Computed values

compound  space group  system  method  remark  result  experimental value
Ga1 In1 S2  P-6m2  (0001) biaxial strain, ε = +0.75%  HSE06@PBE  -  calculated lowest direct band-gap energy E_dir 1.655 eV  -
Sr2Bi2Te5  P-3m1  -  rVV10  without LO-TO splitting  highest-frequency Γ mode without LO–TO splitting 131 cm^-1  -
Ge2SSe  Amm2  -  rev-vdW-DF2  -  V/N 21.6 Å³/atom  -
Zn4GeSiO8  I-4  +3.6% shear strain between [001] and [100]  rigid-ion Morse (force field)  -  elastic strain energy 3.279 meV atom⁻¹; shear component of the stress tensor 2.490 GPa  -
B2 FeRh  -  -  GGA-PBEsol  -  V/N 13.0 Å³/atom  volume = 13.41 Å³/atom (diffraction)
SnGe7Se8  Cm  +1.6% biaxial strain in the (001) plane  r2SCAN+rVV10  -  a 9.204 Å; unit cell dimension b 7.814 Å; cell length c 11.03 Å; density 5.272 g/cm3; mean nearest-neighbour distance 2.564 Å; min. Se–1NN distance 2.540 Å  -
CrNi2Pb3  I41/amd  -  GGA-PBE  -  V/N 20.6 Å³/atom  -
Mo1 Re1 S3 Se1  P3m1  -  PBE+D3(BJ)  -  a 3.211 Å; cell length c 12.01 Å; density 7.078 g/cm3; mean nearest-neighbour distance 2.417 Å  -
In2AlPSb2  P3m1  on the lattice of In2GaPSb2  GGA-PBE  -  mean nearest-neighbour distance 2.649 Å; average of the 4 shortest interatomic distances from the Al site 2.699 Å  -
CoF2  P42/mnm  -  GGA-PBEsol  -  V/N 11.4 Å³/atom  volume = 11.68 Å³/atom (diffraction)
In2Ga5N7  I-4m2  -0.8% biaxial strain in the (001) plane  GGA-PBEsol  -  out-of-plane strain normal to (001) 0.898 %  -
wurtzite GaSb  P63mc  -  PBEsol+D3  -  lowest zone-centre optic mode frequency (negative when imaginary) 33.77 cm^-1  -
Ge1 Sn1  F-43m  -  AM05  -  V/N 29.3 Å³/atom  -
Mg8S5Se3  P3m1  -  PET-OMat-S (machine-learned potential)  -  formation energy -1.35 eV/atom  -
Cu1 Ir1 Ni1 Ru1  F-43m  -  GGA-PBEsol  -  V/N 12.6 Å³/atom  -
Cl6 Cs2 Pt1  Fm-3m  -  GGA-PBE  -  a 10.58 Å; density 3.774 g/cm3; mean nearest-neighbour distance 2.664 Å  a = 10.19 Å (cubic, powder X-ray diffraction), density = 4.197 g/cm³
CdInGaSe4  I-4  -1.5% biaxial strain in the (110) plane  HSE06@PBE  -  calculated electronic band gap 1.90 eV  -
InAlN2  P3m1  -  GGA-PBEsol  doubtful  direction-averaged optical dielectric constant 6.661; mean long-wavelength refractive index 2.581  -
LiMgNdHg  F-43m  -  MS2  not the ground state  formation energy -0.17 eV/atom  -
Ga1 N3 Sc1 Y1  Cm  -  GGA-PBEsol  -  V/N 11.8 Å³/atom  -
delta-Ni5Ga3  -  uniaxially strained by -2% along [001]  PET-OMAD-S (machine-learned potential)  -  V/N 11.4 Å³/atom  unstrained Ni5Ga3 (Cmmm): volume = 11.92 Å³/atom (diffraction)
rock-salt LaS  Fm-3m  +2% biaxial strain in the (001) plane  r²SCAN  without LO-TO splitting  highest-frequency Γ mode without LO–TO splitting 262 cm^-1  -
C1 Ru1 Zr1  P-62m  +2.4% equibiaxial strain in (11-20), other strain components zero  BLYP  -  DOS near EF (about ±0.2 eV) 0.502 states/eV per atom; elastic strain energy 22.69 meV atom⁻¹; half-trace of the in-plane stress tensor (compression negative) 10.57 GPa  -
NdOCl  P4/nmm  on the lattice of NdOBr  GGA-PBEsol  -  calculated electronic band gap 0.00 eV  NdOCl (P4/nmm): band gap = 4.57 eV (nanostructure)